KNi5As3 (Cmcm, no. 63)
functional: DFT (r2SCAN)
mass density: 6.87 g/cm^3
cohesive energy: 4.00 eV/atom
Fermi-level density of states: 0.54 per eV per atom

LiScO2 (R-3m)
functional: DFT (r2SCAN)
calculated minimum direct energy gap: 5.23 eV

copper(I) perrhenate (CuReO4) (I-4, no. 82)
functional: DFT-PBE
enthalpy of formation: -1.36 eV/atom

zirconium dibromide (ZrBr2) (Pmn2_1, no. 31)
functional: r2SCAN+rVV10
calculated energy band gap: 0.55 eV

hübnerite (manganese tungstate)
functional: r2SCAN+U
calculated minimum direct energy gap: 2.63 eV

Zr3Cr2Ga3 (P6_3/mcm, no. 193)
functional: DFT-PBEsol
net magnetization: 0.00 μ_B/atom

Y3HgGa5 (P-62m, no. 189), treated as non-magnetic
functional: DFT (r2SCAN)
enthalpy of formation: -0.69 eV/atom

LiMnCrF6 (P-31c, no. 163)
functional: DFT (r2SCAN)
mass density: 3.80 g/cm^3
signed distance to the hull of all other phases (positive above): -22 meV/atom
cohesive energy: 4.59 eV/atom
lab value: LiMnCrF6 (trigonal, P321): density = 3.64 g/cm³ (pycnometry)

Tl2ZrS3 (P2_1/m, no. 11)
functional: DFT-PBE
mass density: 6.14 g/cm^3
signed distance to the hull of all other phases (positive above): -16 meV/atom
cohesive energy: 4.24 eV/atom

V2Br5Cl (Cm, no. 8)
functional: r2SCAN+U+rVV10
remark: the magnetic order is undecided
largest atom-resolved magnetic moment: 1.82 μ_B
μ_0M: 0.22 T
magnetic energy difference ΔE = E_other − E_FM (lowest-energy other order): 0.0 meV per magnetic atom

EuCu2Sb2 (P4/nmm)
functional: DFT (r2SCAN)
atomic volume: 21.8 A^3/atom

Ir3TeBr7 (Cm, no. 8)
functional: r2SCAN+rVV10
mass density: 7.25 g/cm^3
signed distance to the hull of all other phases (positive above): 25 meV/atom
cohesive energy: 3.59 eV/atom

Eu2InAlS5 (Cm, no. 8)
functional: r2SCAN+U, with Eu²⁺ and U = 5 eV
energy position of the first unoccupied 4f state from r²SCAN+U: 10.8 eV
position of the highest occupied 4f level (r2SCAN+U): 0.7 eV

Cs3AuSe2 (R-3c, no. 167)
functional: DFT-PBEsol
atomic volume: 42.7 A^3/atom

Cs2KEuF6 (Fm-3m, no. 225)
functional: DFT-PBE
largest atom-resolved magnetic moment: 5.86 μ_B
μ_0M: 0.31 T
magnitude of the spin polarisation P at the Fermi energy: 100 %
magnetic energy difference ΔE = E_other − E_FM (lowest-energy other order): 15 meV per magnetic atom

AgCuB2S4 (R3, no. 146)
functional: HSEsol
atomic volume: 18.3 A^3/atom

B2 rhodium aluminide (Pm-3m, no. 221)
functional: DFT (r2SCAN)
atomic volume: 13.2 A^3/atom

RbMn2SbO (I4mm, no. 107)
functional: DFT (r2SCAN)
atomic volume: 23.0 A^3/atom

FeCrO3 (R-3, no. 148)
functional: G0W0@HSE06
smallest same-spin direct gap from G0W0 on top of HSE06: 3.16 eV
splitting between majority- and minority-spin conduction band edges in HSE06-based G0W0: 2.12 eV
bandgap from single-shot GW on top of HSE06: 3.11 eV
VBM spin splitting (G0W0, HSE06 starting point): 0.97 eV
lab value: FeCrO3 (alloy, R-3c): band gap = 1.67 eV (diffuse reflectance at room temperature)

BiCdO2I (P4mm, no. 99)
functional: hybrid DFT (HSE06)
calculated minimum direct energy gap: 3.03 eV
lab value: BiCdO2I (alloy, I4/mmm): band gap = 2.52 eV (nanostructure, optical absorption edge)

K3Rh (Fm-3m, no. 225)
functional: r2SCANh
calculated energy band gap: 0.34 eV

TlHgAu(CN)3 (C2/m)
functional: r2SCAN+rVV10
enthalpy of formation: 0.35 eV/atom

CsK2FeF6 (F-43m, no. 216)
functional: r2SCAN+U
enthalpy of formation: -2.94 eV/atom

BaPbV2O6 (Pmm2, no. 25)
functional: r2SCAN+U
net magnetization: 0.00 μ_B/atom